With vdW-DF2, we obtain for Cs<sub>2</sub>HgSe<sub>2</sub> in Pbam a volume of 44.8 A^3/atom. In experiments on it, the volume is 39.83 Å³/atom (100 K, diffraction).

Calculations on Zn2MoO4(SeO3) in P21 with r2SCAN yield a calculated E<sub>g</sub> of 4.16 eV.

With HSE06, we obtain for pyrite-type silicon diphosphide (on the r2SCAN structure) a calculated E<sub>g</sub> of 0.00 eV. In the lab, SiP2 (phase not stated) shows a band gap of 2.0 eV.

With r2SCAN+rVV10, we obtain for Bi<sub>2</sub>Ge<sub>3</sub>O<sub>9</sub> in P6<sub>3</sub>/m a volume of 14.7 A^3/atom. Experiment gives it a volume of 14.86 Å³/atom (diffraction).

With r2SCANh, we obtain for BiCdO<sub>2</sub>Cl in P2<sub>1</sub>/m a length of lattice vector a of 6.116 Å, a lattice parameter b of 4.138 Å, a unit-cell parameter c of 7.598 Å and an interaxial angle β of 100.75 °. Experimentally, BiCdO2Cl (P21/m) has a = 7.588, b = 4.14, c = 6.059 Å (293 K, powder X-ray diffraction, on the paper's own axes).

With HSE06, we obtain for hcp Gd in P63/mmc an incompressibility of 38 GPa. When it is measured, the bulk modulus is 37.9 GPa (CRC handbook value).

With B3LYP, we obtain for Na2IrO3 in C2/m an ω<sub>max</sub>(Γ) with LO-TO splitting of 594 cm^-1.

Calculations on strontium nitrate (Sr(NO<sub>3</sub>)<sub>2</sub>) in Pa-3 with vdW-DF-cx yield a volume of 13.0 A^3/atom. As measured, Sr(NO3)2 (Pa-3) has a volume of 13.23 Å³/atom (diffraction).

Calculations on B1 potassium fluoride with B3LYP yield a calculated direct gap E<sub>g</sub>^dir of 8.23 eV. In the lab, it shows a band gap of 10.8 eV.

With LDA, we obtain for scheelite-type europium(II) tungstate a length of lattice vector a of 5.262 Å and a unit-cell parameter c of 11.286 Å. In the lab, it shows a = 5.411, c = 11.936 Å (scheelite type).

With AFQMC, we obtain for boron carbide (B<sub>4</sub>C) in Cm (on the r2SCAN structure) a cohesive energy per atom of 6.43 eV/atom. Measurements on B4C (R-3m) find a cohesive energy of 3020 kJ/mol.

Calculations on cubic SrF2 in Fm-3m with RPBE yield an ω<sub>max</sub>(Γ) with LO-TO splitting of 350 cm^-1 and a LO(Γ) frequency of 350 cm^-1. When SrF2 (Fm-3m) is measured, the zone-centre LO phonon is 366 cm⁻¹ (fluorite).

Calculations on bismuth-I with rev-vdW-DF2 yield an incompressibility of 34 GPa. As measured, it has a bulk modulus of 30 GPa.

Calculations on TmZn in Pm-3m with r2SCAN, at 300 K with vibrations yield a volume of 21.4 A^3/atom. As measured, it has a volume of 21.70 Å³/atom (diffraction).

Calculations on HoMnO3 in P63cm with optB86b-vdW yield a length of lattice vector a of 6.068 Å and a unit-cell parameter c of 11.460 Å. Measurements on it find a = 6.136, c = 11.42 Å (hexagonal).

Calculations on cubic perovskite barium zirconate with r2SCAN+rVV10 yield an isotropic shear modulus of 103 GPa, an effective isotropic Young modulus Y of 256 GPa, a polycrystalline Poisson's ratio ν of 0.245, an elastic constant C<sub>11</sub> of 330 GPa, an elastic constant C<sub>12</sub> of 86.5 GPa and an elastic constant C<sub>13</sub> of 86.5 GPa. Experiment gives it a shear modulus of 103 GPa (cubic perovskite), a Young's modulus of 243 GPa and a Poisson's ratio of 0.31.